First-principles data

| Formula | Space group | Case | Functional | Result | measured |
|---|---|---|---|---|---|
| AlB3N3P | Cm | +1% biaxial strain in the (001) plane | GFN1-xTB (tight binding) | volume 10.4 Å³ per atom | - |
| HfSnO4 | P-4m2 | - | DFT (PBE) | lattice constant a 3.598 Å; lattice constant c 5.396 Å; density 8.585 g/cm³; mean distance to the nearest neighbour 2.054 Å | - |
| cubic spinel cadmium orthostannate | - | - | DFT (PBE) | longitudinal speed of sound in a polycrystal 5.063 km/s; transverse speed of sound in a polycrystal 2.303 km/s; elastic Debye temperature 317.7 K | - |
| Zn₂Cd₂SeTe₃ | R3m, no. 160 | - | DFT (PBE) | volume 31.2 Å³ per atom | - |
| lanthanum zinc titanate | Fm3̄m, no. 225 | - | DFT (PBE) | computed smallest direct gap 2.620 eV | La2ZnTiO6 (P21/c): band gap = 3.9 eV (powder, diffuse reflectance) |
| MoWN₂ | P6̄m2, no. 187 | +1% equibiaxial strain in (0001) | DFT (PBEsol) | strain normal to the (0001) plane -0.634 % | - |
| Zr₂Si₆C₅Ge₃ | P3m1, no. 156 | - | rev-vdW-DF2 | formation energy 0.05 eV per atom | - |
| HfTi₂N₃ | P3̄m1, no. 164 | -1.6% equibiaxial strain in (112̄0) | DFT (PBEsol) | volume 9.8 Å³ per atom | - |